Calculated properties

compound  symmetry  system  theory  remark  average volume per atom [Å³/atom]  expt.
table salt  -  on the r2SCAN structure  AFQMC  in a supercell of 8 atoms, carried to the infinite crystal by the RPA  21.8  volume = 22.19 Å³/atom (diffraction)
potassium metasilicate  P2₁/c  -  hybrid DFT (HSE06)  it relaxed far from the starting structure  17.2  volume = 16.80 Å³/atom (diffraction)
silver iodate  Pca2₁  -  r2SCAN+rVV10  -  15.0  volume = 15.94 Å³/atom (diffraction)
ScAlO3 perovskite  Pnma  -  optB88-vdW  -  9.4  volume = 9.30 Å³/atom (293 K, diffraction)